crystal  symmetry  system  method  remark  result  measured
cubic platinum(II,IV) oxide  Pm3̄n  -  DFT-r2SCAN  -  mass density 12.18 g/cm3; ΔE vs. competing phases -35 meV atom⁻¹; N(EF) 0.64 per eV per atom  Pt3O4 (cubic): density = 12.3 g/cm³
Sc5InSn3Se12  P3m1  -  r2SCAN+rVV10 with the gap of HSE06, with independent particles  -  k (film, λ = 365 nm) 2.42; refractive index n of the film at 365 nm 3.91  -
Ni4GeSi7  P-43m  -  DFT-r2SCAN  -  current spin polarisation (positive for majority spin) 0.00 %; minimum plasma energy ħω_p over all directions 4.75 eV; maximum directional plasma frequency ωp,max 4.75 eV; ρλ 15.5 10⁻¹⁶ Ω m²; ρλ along the best axis 15.5 10⁻¹⁶ Ω m²; ρλ figure of merit along the least favorable axis 15.5 10⁻¹⁶ Ω m²  -
trigonal Zr₂N₂S  P3̄m1  -  DFT-HSE06  -  mean atomic volume 14.4 Å³/atom  volume = 14.43 Å³/atom (diffraction)
tetragonal Zn₄SbPI₂  I4̄2m  -  DFT-HSE06  -  calculated band gap 2.10 eV  -
Sr6Ge3N4  Ccce  -  DFT-PBEsol  -  mean atomic volume 23.2 Å³/atom  -
(010)-oriented orthorhombic Hf₂NbAl surface  Cmcm  -  DFT-r2SCAN  -  surface energy per unit area 2.09 J m-2  -
trigonal Mn₂PtO₆  P3̄1m  gap: own, wavelength: 589, thickness: 500  r2SCAN+U with independent particles and r2SCAN+U's gap, at long wavelengths  -  static refractive index in the independent-particle approximation 3.20; static birefringence Δn (IPA) 0.044  -
monoclinic molybdenum(VI) oxide  Pc  temperature: 300  DFT-r2SCAN  -  lattice thermal conductivity along the most conductive direction at 300 K (BTE, r2SCAN) 5.02 W/m·K; direction-averaged phonon thermal conductivity of the isotopically pure crystal at 300 K from the Boltzmann transport equation with r2SCAN 4.50 W/m·K; four-phonon contribution to the total scattering rate of heat-carrying phonons at 300 K (BTE, r2SCAN) 7.9 %; mean free path above which phonons carry half of the heat at 300 K (Boltzmann transport, r²SCAN) 12.0 nm; aa component of the lattice thermal conductivity tensor at 300 K (BTE with r2SCAN force constants) 4.86 W/m·K; lattice contribution to the thermal conductivity along b at 300 K (Boltzmann transport, r2SCAN meta-GGA) 5.02 W/m·K  -
hexagonal zirconium dichloride  P6₃/mmc  -  HSE06+D3  -  formation energy from the elements -1.94 eV per atom  ZrCl2 (phase not stated): formation enthalpy = -502 kJ/mol, or -1.734 eV/atom (298.15 K)
tetragonal tungsten oxytetrabromide  I4  temperature: 600, bands: hse06, carriers: holes, doping: 19  phonons at Γ and the response to a field (r2SCAN)  -  ε_static as supplied to AMSET 7.3; effective energy of the polar optical phonons 33 meV  -
ZrWO4  R-3m  temperature: 300  r2SCAN+U  -  r2SCAN+U four-phonon scattering fraction for heat-carrying modes at 300 K 4 %; phonon mean free path at 50% cumulative lattice thermal conductivity at 300 K (BTE, r2SCAN+U) 37.2 nm  -
orthorhombic Ac₂Ti₂O₇  Imma  -  DFT-HSE06  -  calculated band gap 4.17 eV  -
orthorhombic IrSi₃As₃  Pmn2₁  -  DFT-r2SCAN  -  mass density 6.39 g/cm3; cohesive energy 4.54 eV per atom  -
orthorhombic ruthenium(IV) oxide  Pbcn  -  r2SCAN+rVV10  -  largest atomic magnetic moment 0.77 Bohr magnetons; volume magnetization μ0M 0.00 T; absolute spin polarisation at the Fermi level 0.00 %; min(E_non-FM) − EFM -61 meV per magnetic atom  -
Bi2O3  Ia-3  -  DFT-r2SCAN  -  mass density 9.02 g/cm3; ΔE vs. competing phases 114 meV atom⁻¹; cohesive energy 3.79 eV per atom  Bi2O3 (P21/c): cohesive energy = 3.61 eV per atom (heats of formation); Bi2O3 (α (bismite), P21/c): density = 9.371 g/cm³ (298 K, X-ray density)
triclinic KNaNi₂O₄  P1  temperature: 300  Boltzmann equation in r2SCAN+U  without scattering by spins  isotropically averaged lattice contribution to the thermal conductivity at 300 K (DFT+U, r2SCAN functional) 2.46 W/m·K; lowest directional κL at 300 K (r2SCAN+U, phonon BTE) 0.78 W/m·K; κL,max/κL,min at 300 K from the r²SCAN+U phonon BTE 6.24  -
triclinic MgAl₂Si₃O₁₀  P1̄  -  DFT-r2SCAN  -  mean atomic volume 9.3 Å³/atom  -
(100)-oriented monoclinic ThRu₄Sb₂As₁₀ surface  C2/m  -  DFT-r2SCAN  -  E_vac − EF 4.70 eV  -
monoclinic SiOSe  P2₁/c  -  Meep, on r2SCAN with the gap of HSE06  -  wire-grid polarisation extinction ratio for 193 nm light 12.2 dB; transmittance of the wire-grid polariser at a wavelength of 193 nm 38 %  -
rhombohedral CuSn₂SbTe₄  R3m  -  DFT-HSE06  -  calculated Eg (direct) 0.29 eV  -
hexagonal SrNb₂CN₂  P6₃/mmc  -  DFT-r2SCAN  -  mass density 6.93 g/cm3; ΔE vs. competing phases 75 meV atom⁻¹; cohesive energy 6.32 eV per atom; N(EF) 0.17 per eV per atom  -
orthorhombic Sr₄V₂O₄(Se₂O₅)(SeO₃)₄  Fdd2  -  DFT-r2SCAN  -  magnetic moment 0.00 μB per atom  -
(021)-oriented monoclinic yttrium titanium tantalate surface  P2/m  -  DFT-r2SCAN  -  E_vac − E_VBM 7.42 eV  -